First-principles data

trigonal MgPt₂Si₂Y [P3̄m1, trigonal] | DFT (PBEsol) (remark: without LO-TO splitting) | top optical phonon 350 cm-1
Ti2PtPdGa2 [P-6m2] | DFT (r2SCAN) (remark: without LO-TO splitting) | top optical phonon 293 cm-1
orthorhombic BiF₆NO₂ [Cmmm, orthorhombic], at a pressure of 3 GPa | SevenNet-l3i5+D3(BJ) (machine-learned potential) (remark: without LO-TO splitting) | top optical phonon 2516 cm-1
tetragonal AlNiPtZn [I4̄m2, tetragonal] | PET-OMat-S (machine-learned potential) (remark: without LO-TO splitting) | top optical phonon 282 cm-1
orthorhombic CuSSb [Pnma, orthorhombic] | DFT (PBEsol) (remark: without LO-TO splitting) | top optical phonon 328 cm-1
ScInGa2N4 [I-4], on the lattice of YInGa2N4 | DFT (r2SCAN) (remark: without LO-TO splitting) | top optical phonon 586 cm-1
Mg2Rh6C [Fm-3m] | DFT (PBEsol) (remark: without LO-TO splitting) | top optical phonon 601 cm-1
rhombohedral MgGeO₃ (magnesium metagermanate) [R32, rhombohedral], at the lattice parameters of MgSiO₃ | rigid-ion Morse (force field) (remark: without LO-TO splitting) | top optical phonon 922 cm-1; vs experiment: unstrained MgGeO3 (R-3): highest zone-centre phonon = 722 cm⁻¹ (powder, Raman and infrared spectroscopy)
w-BN [P63mc], +0.75% shear strain between [11-20] and [1-100] | PET-OMat-S (machine-learned potential) (remark: without LO-TO splitting) | top optical phonon 1113 cm-1; vs experiment: unstrained BN (hexagonal layered (h-BN), P63/mmc): highest zone-centre phonon = 1365 cm⁻¹ (powder, Raman spectroscopy)
monoclinic C₄NbSi₃ [Cm, monoclinic] | MACE-MPA-0 (machine-learned potential) (remark: without LO-TO splitting) | top optical phonon 658 cm-1
orthorhombic CuTa₅ [Cmmm, orthorhombic] | DFT (PBEsol) (remark: without LO-TO splitting) | top optical phonon 185 cm-1
orthorhombic MgMoO₄ (magnesium molybdate) [Cmcm, orthorhombic] | optPBE-vdW (remark: without LO-TO splitting) | top optical phonon 926 cm-1
orthorhombic SbF₃ (antimony trifluoride) [Ama2, orthorhombic] | rVV10 (remark: without LO-TO splitting) | top optical phonon 520 cm-1
YNbO4 [F-43m] | SevenNet-0 (machine-learned potential) (remark: without LO-TO splitting) | top optical phonon 925 cm-1; vs experiment: YNbO4 (M fergusonite (monoclinic), C2/c): highest zone-centre phonon = 815 cm⁻¹ (powder, Raman-active modes only, Raman spectroscopy)
rhombohedral ClH₆IO₂ [R3m, rhombohedral], -1% (0001) biaxial strain | r2SCAN+D3(BJ) (remark: without LO-TO splitting) | top optical phonon 3025 cm-1
monoclinic Ca₂Cu₄S₃Se [Cm, monoclinic] | DFT (PBEsol) (remark: without LO-TO splitting) | top optical phonon 304 cm-1
Sr2P2O2S3 [C2/m] | DFT (r2SCAN) (remark: without LO-TO splitting) | top optical phonon 932 cm-1
wurtzite MgSe [P63mc], +1.2% biaxial strain in the (11-20) plane | DFT (r2SCAN) (remark: without LO-TO splitting) | top optical phonon 297 cm-1
monoclinic Cu₂Pd [C2/m, monoclinic] | MACE-MPA-0 (machine-learned potential) (remark: without LO-TO splitting) | top optical phonon 222 cm-1
orthorhombic Co₅V [Cmmm, orthorhombic] | MACE-MPA-0 (machine-learned potential) (remark: without LO-TO splitting) | top optical phonon 246 cm-1
tetragonal AlH₅K₂ [P4/mmm, tetragonal] | DFT (PBEsol) (remark: without LO-TO splitting) | top optical phonon 1504 cm-1
fluorite-type platinum dialuminide [Fm3̄m, cubic], uniaxially strained by -1.2% along [111] | SevenNet-l3i5 (machine-learned potential) (remark: without LO-TO splitting) | top optical phonon 238 cm-1
tetragonal Ag₄BC [P4/mmm, tetragonal] | PET-OMat-S (machine-learned potential) (remark: without LO-TO splitting) | top optical phonon 294 cm-1
cubic Co₃Cr [Pm3̄m, cubic] | DFT (r2SCAN) (remark: without LO-TO splitting) | top optical phonon 272 cm-1
orthorhombic Al₃Ni₅ [Cmmm, orthorhombic], +2% (010) biaxial strain | DFT (r2SCAN) (remark: without LO-TO splitting) | top optical phonon 388 cm-1
triclinic AsNa₂PS₄ [P1, triclinic], uniaxially strained by +1% along [001] | DFT (r2SCAN) (remark: without LO-TO splitting) | top optical phonon 510 cm-1
monoclinic La₂NaO₆Ta [P2₁/c, monoclinic], uniaxially strained by +3% along [100] | DFT (r2SCAN) (remark: without LO-TO splitting) | top optical phonon 733 cm-1
TiTeSe2S2 [P-1], +3.6% biaxial strain in the (100) plane | r2SCAN+D3(BJ) (remark: without LO-TO splitting) | top optical phonon 312 cm-1
rhombohedral CsSeTeY [R3m, rhombohedral] | DFT (PBEsol) (remark: without LO-TO splitting) | top optical phonon 190 cm-1
trigonal Al₆AsN₂P₃ [P3m1, trigonal] | DFT (r2SCAN) (remark: without LO-TO splitting) | top optical phonon 733 cm-1
cubic HfV₂, at the lattice parameters of TaV₂ | DFT (r2SCAN) (remark: without LO-TO splitting) | top optical phonon 293 cm-1
Ca4AgZn [P4/mmm] | DFT (PBEsol) (remark: without LO-TO splitting) | top optical phonon 178 cm-1